{"compound": "orthorhombic HfNb2Mo", "space_group": "Cmmm, #65", "method": "r2SCAN", "computed VBM–CBM gap [eV]": 0.00}
{"compound": "hexagonal Mg3AlB8", "space_group": "P6/mmm, #191", "method": "PBEsol", "computed VBM–CBM gap [eV]": 0.00}
{"compound": "ScNbO4", "space_group": "I41/a", "method": "HSE06", "computed VBM–CBM gap [eV]": 5.06, "experiment": "ScNbO4 (P2/c): optical gap = 4.8 eV (from a fit with excitons, not a Tauc plot, at room temperature, by diffuse reflectance, on a powder)"}
{"compound": "Mg5STe4", "space_group": "R3m", "method": "HSE06", "computed VBM–CBM gap [eV]": 2.72}